DFT results

- Nb5Sr2O9 (P4/mmm): r2SCAN meta-GGA volume 13.0 Å³ per atom; vs measured: volume 12.90 Å³/atom (293 K, diffraction)
- Na5GdMo4O16 (I41/a): r2SCAN meta-GGA volume 14.3 Å³ per atom
- Co10Ba3O17 (R-3m): r2SCAN meta-GGA volume 11.1 Å³ per atom; vs measured: volume 11.20 Å³/atom (296 K, diffraction)
- Ga4Ni4Ca3 (I-43m): r2SCAN meta-GGA volume 17.9 Å³ per atom